Calculations on cesium auride in #221 (-3.6% uniaxial strain along [001], other dimensions held) with PBEsol (remark: doubtful) yield an average electron effective mass of 0.21 m0. With PET-OMAD-S (machine-learned potential), we obtain for lithium gallium selenide in #122 a C44 of 25.13 GPa, a νH of 0.308, a polycrystalline P-wave velocity of 3.742 km/s, a transverse elastic wave velocity in the polycrystal of 1.970 km/s and a θD from elastic constants of 230.6 K. With MACE-MPA-0 (machine-learned potential), we obtain for TaWVRu in F-43m (remark: without LO-TO splitting) a highest Γ-point phonon frequency of 251 1/cm. Experiment gives unstrained MgAl2C2 (P-3m1) a = 3.377 Å. With PBEsol, we obtain for T2-MgAl₂C₂ (-2% uniaxial strain along [11-20]) an a of 3.379 Å, a lattice parameter c of 5.788 Å, a D_calc of 3.011 g/cm³, an avg. NN distance rNN of 2.082 Å, a smallest first-neighbour distance of aluminum of 1.990 Å and a d_max from Al to its first coordination shell of 2.207 Å. With PBE+SOC, we obtain for cubic K3Sb in Fm-3m (remark: doubtful) a directional harmonic mean hole mass ⟨1/mh*⟩⁻¹ of 0.376 m0. In the lab, ScPt3 (Pm-3m) shows a volume of 15.50 Å³/atom (diffraction). Calculations on L12 ScPt₃ in #221 with PET-MAD-S 1.6 (machine-learned potential) yield a volume per atom of 16 Å³/atom. With PBEsol, we obtain for the Au-Ag-In compound AuAgIn in #216 a C44 of 1.89 GPa, a polarization-averaged intraband plasma energy of 8.060 eV, a ρ0λ averaged over transport directions of 9.165 10⁻¹⁶ Ω m², a νH of 0.491, a polycrystalline P-wave velocity of 2.905 km/s and a transverse elastic wave velocity in the polycrystal of 0.395 km/s. With PBE, we obtain for Ge₂SiC in #115 (-1% uniaxial strain along [001]) an electronic DOS in a window of about ±0.2 eV centered on the Fermi energy of 0.053 states/eV per atom. In experiments on RuS2 (Pa-3), the volume is 14.72 Å³/atom (diffraction). With PBEsol, we obtain for laurite (ruthenium disulfide) a volume per atom of 14 Å³/atom. In experiments on TlBiSe2 (R-3m), a = 4.25, c = 22.3 Å (x-ray diffraction). Calculations on TlBiSe2 in R-3m with PBEsol yield a D_calc of 8.238 g/cm³, an avg. NN distance rNN of 3.011 Å, an a of 4.240 Å, a lattice parameter c of 22.19 Å and a mean bond length between the Se site and its 6 nearest neighbours of 3.072 Å. Calculations on PtCu3 in Pm-3m (at 12 GPa) with PBEsol yield a polarization-averaged intraband plasma energy of 6.832 eV and a ρ0λ averaged over transport directions of 8.165 10⁻¹⁶ Ω m². With PBEsol, we obtain for B2AlP2As in P3m1 an electronic DOS in a window of about ±0.2 eV centered on the Fermi energy of 0.229 states/eV per atom, an arithmetic mean of the Voigt and Reuss shear moduli of 49.75 GPa, an E_Hill of 129.3 GPa, a C11 of 175.0 GPa, a C12 of 20.41 GPa and a C13 of 98.50 GPa. Experimentally, ZrH2 (I4/mmm) has a = 3.506, c = 4.455 Å (diffraction) and a density of 5.61 g/cm³ (fct). With PBEsol, we obtain for epsilon-ZrH2 in I4/mmm an a of 3.522 Å, a lattice parameter c of 4.312 Å, a D_calc of 5.790 g/cm³ and an avg. NN distance rNN of 2.065 Å. Calculations on hexagonal nickel antimonide (+1.5% uniaxial strain along [0001]) with SevenNet-l3i5 (machine-learned potential) yield a strain energy of 1.379 meV atom⁻¹ and a longitudinal stress in uniaxial tension (+) or compression (−) of 1.662 GPa. Calculations on the hafnium titanium carbide HfTiC in #65 with PET-MAD-S 1.6 (machine-learned potential) yield a volume per atom of 15 Å³/atom. Experimentally, unstrained SrS (NaCl type, Fm-3m) has a smallest direct gap of 4.83 eV (single crystal, 2 K, direct gap at X point). Calculations on NaCl-type strontium sulfide (-0.5% uniaxial strain along [001]) with LAK yield a calculated minimum direct band gap of 3.601 eV. Calculations on the sodium thallium oxide NaTlO₂ in #166 with PBEsol (remark: without LO-TO splitting) yield a highest Γ-point phonon frequency of 421 1/cm. Calculations on the tin silicide SnSi₃ in #115 (-2.4% uniaxial strain along [100], other dimensions held) with r2SCAN yield an avg. NN distance rNN of 2.414 Å, a smallest first-neighbour distance of silicon of 2.365 Å and a d_max from Si to its first coordination shell of 2.550 Å. With WC, we obtain for Ti₂NbCN₂ in #156 (remark: doubtful: it includes the strain energy of another functional's geometry) a ΔEf of -1.6 eV per atom. With HSE06, we obtain for SrGaSiH in #156 a calculated minimum direct band gap of 1.724 eV. Measurements on Si (Fd-3m) find a volume of 20.02 Å³/atom (diffraction). With PET-OMat-S (machine-learned potential), we obtain for beta-tin silicon in #141 a volume per atom of 15 Å³/atom. When unstrained ZnS (P63mc) is measured, the hole mass is 1.4 m_e (along c, top). With r2SCAN, we obtain for hexagonal zinc sulfide (-1% biaxial strain in the (11-20) plane) a directional harmonic mean hole mass ⟨1/mh*⟩⁻¹ of 0.453 m0. Calculations on the sodium zinc arsenide NaZnAs in #129 with PBEsol yield a volume per atom of 20 Å³/atom. In the lab, Mo3Ga (Pm-3n) shows a formation enthalpy of -66.4 kJ/mol, or -0.172 eV/atom (powder, high-temperature direct synthesis calorimetry). Calculations on A15 Mo₃Ga with BLYP yield a ΔEf of -0.1 eV per atom.